DFT results

compound & space group & system & theory & remark & result & experimental value \\
\hline
ZrMo$_3$Fe$_3$Si$_6$ & Cmm2 & 20 GPa & PBE & not the ground state & lattice constant a 4.952 Å; lattice constant b 8.723 Å; lattice constant c 7.909 Å; density 6.952 g/cm³; mean distance to the nearest neighbour 2.435 Å; shortest distance from Fe to its first shell of neighbours 2.387 Å & - \\
Si$_9$Ge$_3$N$_{16}$ & P1 & - & GFN1-xTB (tight binding) & - & electron effective mass 0.91 m_e & - \\
Li$_2$Sn$_2$O$_5$ & Ccc2 & uniaxial strain ∥ [010]: +0.5% & PBEsol & - & electron effective mass 0.41 m_e & - \\
CuZnO$_2$ & P3m1 & - & PBE & - & volume 12.1 Å³/atom & - \\
Li4NaF5 & I4/mmm & - & vdW-DF-cx & - & theoretical band gap 7.71 eV & - \\
InGaBP$_3$ & Cm & - & MACE-MPA-0 (machine-learned potential) & - & lowest optical phonon at the zone centre (negative if imaginary) 42.26 cm⁻¹ & - \\
InGaTeSe & P2/m & uniaxial strain ∥ [001]: -1.6% & r2SCAN & - & volume 25.6 Å³/atom & - \\
wurtzite ZnS & - & - & PET-OMAD-S (machine-learned potential) & - & volume 19.2 Å³/atom & volume = 19.81 Å³/atom (diffraction) \\
PdPt$_3$ & Pmmm & - & PBEsol & - & volume 14.9 Å³/atom & - \\
Ba$_2$PbHfO$_6$ & P4/mmm & - & PBEsol & - & volume 15.2 Å³/atom & - \\
Mo2Ti2Si3Ge & Pm & -0.5% biaxial strain in the (001) plane & PBEsol & - & volume 14.7 Å³/atom & - \\
TiSi$_3$O$_8$ & P3m1 & - & LDA & - & formation energy -3.00 eV/atom & - \\